First-principles data

Compound; Symmetry; Case; Functional; Result; observed
Ge₂Si; Pm; -; r²SCAN; "lattice constant a 5.580 Å; lattice constant b 3.954 Å; lattice constant c 11.84 Å"; -
Ge₃N₄ (germanium(IV) nitride); I4̄3d; -; r²SCAN; lattice constant a 6.806 Å; -
Mg₄SSeTe₂; Amm2; I at the S position, substituted fraction x = 1/4; GGA-PBEsol; "lattice constant a 8.810 Å; lattice constant b 8.737 Å; lattice constant c 12.30 Å; mean distance from the doped site to its 4 nearest neighbours 3.008 Å; change in volume per atom 3.781 %"; -
KNb4O5F; P4/mmm; -; r²SCAN; "lattice constant a 4.161 Å; lattice constant c 8.376 Å"; a = 4.155, c = 8.377 Å (diffraction)
MoSeTe; P-6m2; In substituting for Mo (next to 6 Te), 1 in 8; rev-vdW-DF2; "lattice constant a 3.402 Å; lattice constant c 14.18 Å; mean distance from the doped site to its 6 nearest neighbours 2.959 Å; change in volume per atom 3.917 %"; -
zinc-blende mercuric telluride; -; -; GGA-PBEsol; "lattice constant a 6.518 Å; density 7.873 g/cm³; mean distance to the nearest neighbour 2.822 Å; mean distance from Te to its 4 nearest neighbours 2.822 Å"; a = 6.453 Å, density 8.079 g/cm³ (single crystal, 290 K)
WSe₂ (tungsten diselenide); -; Ga at the W position in a sheet, substituted fraction x = 1/12; GGA-PBEsol; "lattice constant a 3.305 Å; height between the outermost atoms 3.378 Å; mean distance from the doped site to its 6 nearest neighbours 2.590 Å; change in area per atom 2.145 %"; -
YSc₂In₂N₅; C2/m; -; GGA-PBEsol; "lattice constant a 10.68 Å; lattice constant b 3.288 Å; lattice constant c 8.024 Å"; -
LuCu₅; I4̄m2; with -2% equibiaxial strain applied parallel to (001); GGA-PBEsol; "lattice constant a 4.776 Å; lattice constant c 6.994 Å"; -
InTe (indium monotelluride); I4/mcm; Se at the Te position, 25% Se-doped, under +1% (001) epitaxial strain; GGA-PBEsol; "lattice constant a 8.416 Å; lattice constant c 6.898 Å; mean distance from the doped site to its 2 nearest neighbours 2.626 Å; change in volume per atom -1.636 %"; -
TaAs₂ (tantalum diarsenide); C2/m; Ge at the As position (6-fold site), doped with 8.33% germanium; GGA-PBEsol; "lattice constant a 9.360 Å; lattice constant b 3.343 Å; lattice constant c 7.774 Å; mean distance from the doped site to its 6 nearest neighbours 2.679 Å; change in volume per atom -0.022 %"; -
AlS (aluminum monosulfide); -; sheet; r²SCAN; "lattice constant a 3.578 Å; height between the outermost atoms 4.664 Å"; -